{"formula": "Lu2Hf4O11", "sg": "Cm", "xc": "r²SCAN", "calculated band gap [eV]": 4.8}
{"formula": "iron monoantimonide", "sg": "P6₃/mmc", "xc": "GGA-PBE", "magnetization M [μ_B/atom]": 0.0}
{"formula": "Ca2NiWO6", "sg": "P21/c", "xc": "r²SCAN", "maximum local moment m_max [μB]": 1.64, "Js [T]": 0.00, "energy gain of the FM state over the most stable alternative spin configuration [meV per magnetic atom]": -20, "measured": "ordered moment = 1.94 μB (for Ni, at 10 K, by neutron diffraction, on a powder)"}
{"formula": "AgBiP₂S₆", "sg": "R3", "xc": "HSE", "calculated band gap [eV]": 2.6, "measured": "AgBiP2S6 (P-1): band gap = 1.7 eV (powder, 295 K, diffuse reflectance)"}
{"formula": "BaMg₂(PO₄)₂", "sg": "P321", "xc": "r²SCAN", "density [g/cc]": 3.14, "energy relative to competing phases [meV/atom]": 14, "atomisation energy per atom [eV atom⁻¹]": 5.63}
{"formula": "rhombohedral Ni3Se2", "sg": "R32", "xc": "r²SCAN", "modulus of rigidity (G) [GPa]": 54, "modulus of elasticity [GPa]": 140}
{"formula": "KMnAs", "sg": "P4/nmm", "xc": "r²SCAN", "calculated band gap [eV]": 1.3}
{"formula": "Lu2MgSe4", "sg": "I-4m2", "xc": "r²SCAN+rVV10", "modulus of rigidity (G) [GPa]": 42.2, "modulus of elasticity [GPa]": 104}
{"formula": "gadolinium trichloride", "sg": "Cmcm", "xc": "r²SCAN", "heat of formation [eV atom⁻¹]": -2.6, "measured": "GdCl3 (P63/m): formation enthalpy = -1008 kJ/mol (298 K)"}
{"formula": "wurtzite aluminium arsenide", "xc": "HSEsol", "volume [Å³ per atom]": 23, "measured": "AlAs (F-43m): volume = 22.67 Å³/atom (diffraction)"}
{"formula": "KAgBi₂S₄", "sg": "Cmc2₁", "xc": "r²SCAN+D3", "density [g/cc]": 5.58, "energy relative to competing phases [meV/atom]": 23}
{"formula": "LiFe4Al8", "sg": "I4/mmm", "xc": "r²SCAN", "heat of formation [eV atom⁻¹]": -0.2}
{"formula": "Gd₄PtGa₁₂", "sg": "Im3̄m", "xc": "r²SCAN", "maximum local moment m_max [μB]": 7.11, "Js [T]": 0.00, "magnitude of the spin polarization at the Fermi level [%]": 0.0, "energy gain of the FM state over the most stable alternative spin configuration [meV per magnetic atom]": -23}
{"formula": "Fr₂Rb₂OBr₂", "sg": "I4/mmm", "xc": "r²SCAN+rVV10", "density [g/cc]": 4.87, "energy relative to competing phases [meV/atom]": 8}
{"formula": "cupric chromate", "sg": "I4̄", "xc": "r²SCAN", "calculated minimum direct band gap [eV]": 1.48}
{"formula": "LuAuTe₂", "sg": "P4̄2₁m", "xc": "r²SCAN+rVV10", "magnetization M [μ_B/atom]": 0.0}
{"formula": "LiNiFeO3", "sg": "Imm2", "case": "transition: Néel", "xc": "r²SCAN+U fit to orders", "Weiss temperature θ from a fit to spin-configuration energies [K]": -381}
{"formula": "HgZnTe2", "sg": "I-42d", "xc": "HSE", "calculated band gap [eV]": 1.0}
{"formula": "LaMgAl", "sg": "Imma", "case": "(010) surface", "xc": "r²SCAN", "vacuum work function [eV]": 3.4}
{"formula": "Rb₃LuBr₆", "sg": "P2₁/c", "xc": "r²SCAN+rVV10", "volume [Å³ per atom]": 37}
{"formula": "KYTi₂O₆", "sg": "Pmc2₁", "xc": "r²SCAN+U", "magnetization M [μ_B/atom]": 0.0}
{"formula": "CoGeS₃", "sg": "P4₂/mcm", "xc": "r²SCAN", "maximal altermagnetic spin-splitting energy [eV]": 0.35, "avg. altermagnetic splitting ΔE_avg [eV]": 0.084, "energy of the lowest non-altermagnetic order relative to the lowest altermagnetic order [meV per magnetic atom]": 0.7}
{"formula": "BaIn₂Te₄", "sg": "P4/nbm", "xc": "r²SCAN", "heat of formation [eV atom⁻¹]": -1.0}
{"formula": "LiAgIn₂Po₄", "sg": "Pc", "xc": "r²SCAN+rVV10", "bulk elastic modulus [GPa]": 29}